Computed values

Rb<sub>4</sub>Ge(P<sub>2</sub>Se<sub>6</sub>)<sub>2</sub> [Pca2<sub>1</sub>] | r2SCANh | volume 31.8 Å³ per atom; vs observed: volume = 30.18 Å³/atom (293 K, diffraction)
tetragonal Ta<sub>5</sub>Si<sub>3</sub> | revPBE+D3 | volume 15.4 Å³ per atom; vs observed: volume = 15.76 Å³/atom (diffraction)
dolomite CaMg(CO<sub>3</sub>)<sub>2</sub> | PBEsol | volume 10.6 Å³ per atom; vs observed: volume = 10.71 Å³/atom (diffraction)
TaCl<sub>5</sub> [C2/m] | rev-vdW-DF2 | volume 26.4 Å³ per atom; vs observed: volume = 26.38 Å³/atom (193 K, diffraction)
211 MAX phase Ti<sub>2</sub>AlC | SCAN | volume 13.8 Å³ per atom
RhSi [P2<sub>1</sub>/c] | PBEsol | volume 13.0 Å³ per atom; vs observed: volume = 13.04 Å³/atom (diffraction)
Cs<sub>2</sub>MgGe<sub>3</sub>Se<sub>8</sub> [P2<sub>1</sub>2<sub>1</sub>2<sub>1</sub>] | rev-vdW-DF2 | volume 30.9 Å³ per atom; vs observed: volume = 30.95 Å³/atom (293 K, diffraction)
natrotantite (Na<sub>2</sub>Ta<sub>4</sub>O<sub>11</sub>) | SCAN | volume 11.9 Å³ per atom; vs observed: volume = 11.92 Å³/atom (293 K, diffraction)
tetragonal Zn<sub>3</sub>P<sub>2</sub> | MS2 | volume 18.1 Å³ per atom; vs observed: volume = 18.59 Å³/atom (diffraction)
LaVO<sub>4</sub> [P2<sub>1</sub>/c] | HSE06 | volume 13.9 Å³ per atom; vs observed: volume = 13.91 Å³/atom (diffraction)
Rb<sub>2</sub>ZrF<sub>6</sub> [P-3m1] | vdW-DF3-opt2 | volume 17.0 Å³ per atom; vs observed: volume = 17.60 Å³/atom (diffraction)
HfAu [P4/nmm] | r2SCAN | volume 19.3 Å³ per atom
GaMo<sub>4</sub>S<sub>8</sub> [F-43m] | HSE06+D3 | volume 17.0 Å³ per atom; vs observed: volume = 17.77 Å³/atom (diffraction)
spinel LiTi2O4 [Fd-3m] | r2SCANh | volume 10.5 Å³ per atom; vs observed: volume = 10.55 Å³/atom (diffraction)
B2 TlBr | B3LYP | volume 35.5 Å³ per atom; vs observed: volume = 31.52 Å³/atom (diffraction)
SrB<sub>6</sub> [Pm-3m] | PBEsol | volume 10.4 Å³ per atom